[r2SCAN] MgPtSi (space group Pnma): calculated band gap = 0.00 eV; vs experimental value: MgPtSi (phase not stated): band gap = 0 eV (a metal, no gap)
[r2SCAN+rVV10] BiTeCl (space group P21/m): calculated band gap = 1.18 eV; vs experimental value: BiTeCl (P63mc): band gap = 0.77 eV (an absorption edge that doping may raise slightly, at 5 K, by infrared transmission, on thin flakes)
[r2SCAN] potassium silver arsenide KAg2As (space group P4/nmm): calculated band gap = 1.09 eV
[HSE06] rubidium bismuth fluoride RbBi2F7 (space group Pmmn): calculated band gap = 5.45 eV
[DD-r2SCANH with spin-orbit coupling] Tl4Sn2SiO11P2 (space group P21): calculated band gap = 3.97 eV
[r2SCAN+rVV10] Ag4Br5Cl (space group Cm): calculated band gap = 0.75 eV
[r2SCAN] calcium beryllium carbide CaBeC (space group P-6m2): calculated band gap = 0.00 eV
[HSE06] fischesserite (AuAg3Se2): calculated band gap = 0.96 eV; vs experimental value: band gap = 0.9 eV (powder, diffuse reflectance)
[HSE06] calcium gallium phosphide CaGa2P2 (space group P63/mmc): calculated band gap = 0.73 eV
[r2SCAN] NbSe2Cl2 (space group C2/m): calculated band gap = 1.12 eV
[r2SCAN+rVV10] barium cadmium telluride BaCdTe2 (space group Pnma): calculated band gap = 1.63 eV
[DD-r2SCANH] CaHF (space group F-43m): calculated band gap = 8.14 eV
[HSE06+D3] Te2IBr (space group C2/m): calculated band gap = 1.47 eV
[r2SCAN+rVV10] SeBr2 (space group Pbcn): calculated band gap = 1.24 eV
[HSE06] ZnMg2TeO6 (space group R3): calculated band gap = 4.30 eV
[r2SCAN] lanthanum copper oxide LaCuO3 (space group Pnma): calculated band gap = 0.24 eV
[HSE06] ZnPb2TeO6 (space group R-3): calculated band gap = 2.82 eV
[HSE06] GaBrCl (space group C2/m): calculated band gap = 3.97 eV
[G0W0 with spin-orbit coupling] cesium sulfide Cs2S2 (space group P63/mmc): calculated band gap = 3.89 eV
[GW (G0W0@r2SCAN)] lime (CaO), start: r²SCAN: calculated band gap = 6.45 eV; vs experimental value: band gap = 7.0 eV
[r2SCAN+rVV10] CaLa2S4 (space group I-42d): calculated band gap = 2.46 eV; vs experimental value: CaLa2S4 (Th3P4 type, I-43d): band gap = 2.7 eV (powder)
[HSE06] silver niobium sulfide AgNbS2 (space group P63/mmc): calculated band gap = 0.49 eV
[HSE06] palladium zirconium chloride PdZrCl6 (space group C2/c): calculated band gap = 3.17 eV
[r2SCAN] molybdenum technetium aluminum silicide MoTcAl2Si2 (space group P4mm): calculated band gap = 0.00 eV
[DD-r2SCANH] monoclinic NiP2: calculated band gap = 0.77 eV; vs experimental value: optical gap = 0.73 eV (298 K)
[G0W0 with spin-orbit coupling] TeO2 (space group Fdd2): calculated band gap = 4.85 eV; vs experimental value: TeO2 (α, P41212): optical gap = 3.75 eV
[G0W0 with spin-orbit coupling] Cs2TeO3 (space group P-3): calculated band gap = 5.99 eV
[HSE06] gallium aluminum phosphide Ga2AlP3 (space group Cmc21): calculated band gap = 2.32 eV
[HSE06] lithium iodide LiI (space group P63/mmc): calculated band gap = 5.35 eV; vs experimental value: LiI (Fm-3m): band gap = 5.9 eV
[HSE06] potassium aluminum tungsten oxide KAlW2O8 (space group P-3m1): calculated band gap = 6.30 eV
[r2SCAN] Be2TiO4 (space group Fdd2): calculated band gap = 3.46 eV
[r2SCAN+rVV10] CsCl2F (space group P4/mmm): calculated band gap = 2.87 eV